DFT results

ScHf7N10 (space group Pm) by DFT-r2SCAN -> cell volume per atom 12.8 A^3/atom
FeCo5Ga4 (space group P4/mmm) by DFT-r2SCAN -> cell volume per atom 11.6 A^3/atom
ThTe4 (space group I422) by r2SCAN+rVV10 -> cell volume per atom 34.7 A^3/atom
ScInAl2O6 (space group P-3m1) by DFT-r2SCAN -> cell volume per atom 10.6 A^3/atom
Ti4Al2C3 (space group P-3m1) by DFT-r2SCAN -> cell volume per atom 12.7 A^3/atom
La7Au3 (space group P6_3mc) by DFT-r2SCAN -> cell volume per atom 32.5 A^3/atom
Ac2Pd6Si (space group P4mm) by DFT-r2SCAN -> cell volume per atom 19.7 A^3/atom
AuInS2 (space group R-3m) by DFT-r2SCAN -> cell volume per atom 23.8 A^3/atom
Al2Te2S (space group P-3m1) by r2SCAN+rVV10 -> cell volume per atom 29.9 A^3/atom
Mn3FeCo4Sb2 (space group I4/mmm) by DFT-r2SCAN -> cell volume per atom 14.7 A^3/atom
LaAsS (space group Pnma) by r2SCAN+rVV10 -> cell volume per atom 23.7 A^3/atom
Sc2Fe3Co (space group P4_332) by DFT-r2SCAN -> cell volume per atom 14.5 A^3/atom
TaPO5 (space group P-4m2) by DFT-r2SCAN -> cell volume per atom 14.0 A^3/atom; vs expt.: TaPO5 (P21/c): volume 14.08 Å³/atom (diffraction)
L10 CoNi (space group P4/mmm) by DFT-r2SCAN -> cell volume per atom 10.6 A^3/atom
CrZr2O4(AsO4)2 (space group Pbcn) by DFT-r2SCAN -> cell volume per atom 16.5 A^3/atom
Cu2GeTe3 (space group Cc) by r2SCAN+rVV10 -> cell volume per atom 26.4 A^3/atom